Calculated properties

rock-salt potassium chloride (Fm-3m); HSE06; theoretical band gap: 6.60 eV; vs expt.: band gap 8.5 eV
ZnSiN2 (P3m1), +1% biaxial strain in the (10-10) plane; PET-OMAD-S (machine-learned potential); V/N: 10.6 Å3/atom
c-boron arsenide, under uniaxial strain of +4.5% in the [111] direction; GW (G₀W₀@PBEsol); theoretical minimum direct band gap: 3.180 eV; vs expt.: unstrained BAs (zinc blende, F-43m): smallest direct gap 4.12 eV (300 K, spectroscopic ellipsometry)
ZrWTi2Ge4 (I-4m2); PBEsol (remark: without LO-TO splitting); top zone-centre optical mode: 309 1/cm
RhPtAl2 (P4/mmm); MACE-MPA-0 (machine-learned potential); C11: 170.0 GPa; C12: 190.8 GPa; C13: 178.0 GPa; C33: 244.0 GPa; C44: 82.66 GPa
ZrTa3C4 (Pm-3m); r2SCAN; density of states within about 0.4 eV of the Fermi energy: 0.281 states/eV per atom
NbFeAs (F-43m); PET-OMAD-S (machine-learned potential); modulus of rigidity (Hill average): 80.77 GPa; modulus of elasticity (Hill average): 210.1 GPa; C11: 295.1 GPa; C12: 115.9 GPa; C44: 75.34 GPa; maximum zone-centre phonon frequency ω_max of the modelled cell: 308.8 1/cm
cubic sodium sulphide, biaxial ε_∥ = +1.5%, (110) plane; PBEsol; density ρ: 1.853 g/cm³; mean NN distance: 2.816 Å; shortest S nearest-neighbour distance: 2.816 Å; longest S–neighbour distance in the first coordination sphere: 2.849 Å; lattice strain perpendicular to the (110) planes: -0.963 %; vs expt.: unstrained Na2S (cubic, Fm-3m): density 1.856 g/cm³ (287 K)
RuSe2 (Pa-3); PBEsol; theoretical band gap: 0.16 eV; vs expt.: band gap 0.76 eV (single crystal, optical absorption)
GaAlSb2 (P-4m2); vdW-DF-cx; V/N: 29.7 Å3/atom
TaW3 (Fm-3m); PBEsol; V/N: 16.1 Å3/atom
Ni3Ti2S2 (R-3m); r2SCAN; incompressibility: 137 GPa
CaPbF6 (calcium hexafluoroplumbate) (Fm-3m); PBEsol; V/N: 20.0 Å3/atom
B2 HfRu (Pm-3m); PBEsol; V/N: 16.5 Å3/atom; vs expt.: volume 16.90 Å³/atom (diffraction)
alpha-gallium(III) nitride, biaxial ε_∥ = -0.75%, (0001) plane; PET-MAD-S 1.6 (machine-learned potential); strain energy: 1.736 meV per atom; average in-plane stress (tensile positive): -3.295 GPa
B3N2As (I-4m2); GFN1-xTB (tight binding); average electron effective mass: 1.08 m_e